Simulation summary

formula  symmetry  case  theory  remark  result  experiment
aluminium thiophosphate  P-42c  -  rev-vdW-DF2  -  average volume per atom 24.0 Å^3/atom  AlPS4 (P222): volume 23.99 Å³/atom (diffraction)
Cd<sub>2</sub>BeO<sub>3</sub>  Cmc2<sub>1</sub>  -  DFT-HSE06  -  calculated minimum vertical gap between the valence and conduction bands 2.41 eV; ρ 6.47 g/cm³; energy relative to competing phases 60 meV per atom  -
potassium chlorate(V) phase II  -  -  DFT-r2SCAN  -  average volume per atom 16.2 Å^3/atom  KClO3 (P21/m): volume 17.05 Å³/atom (diffraction)
Zr<sub>6</sub>Si  Fmmm  -  DFT-r2SCAN  -  ρ 6.26 g/cm³; energy relative to competing phases 31 meV per atom; atomization energy per atom 5.87 eV per atom; electronic DOS g(E<sub>F</sub>) 0.67 per eV per atom  -
CoSbO<sub>4</sub>  I4<sub>1</sub>md  -  DFT-HSE06  -  calculated energy gap 3.49 eV  -
Fe3Ge  Pm-3m  -  DFT-r2SCAN  -  shear modulus of elasticity 74 GPa; E 194 GPa  -
CaAg<sub>4</sub>MgO<sub>4</sub>  C222<sub>1</sub>  -  DFT-r2SCAN  -  average volume per atom 15.7 Å^3/atom  -
V<sub>4</sub>Mn<sub>2</sub>C<sub>5</sub>  R-3m  -  DFT-r2SCAN  -  calculated energy gap 0.00 eV  -
AgCrVO4  P21/m  -  r2SCAN+U  the magnetic order is undecided  net magnetization 0.00 μ_B/atom  -
Zr<sub>2</sub>(CN<sub>2</sub>)N<sub>2</sub>  P2<sub>1</sub>/c  -  DFT-r2SCAN  -  B<sub>0</sub> 118 GPa  -
TaMoO  C2  -  DFT-r2SCAN  -  average volume per atom 14.2 Å^3/atom  -
Cr<sub>2</sub>Al  P-3m1  (10-11) face  r2SCAN+rVV10  -  surface energy 2.22 J m-2  -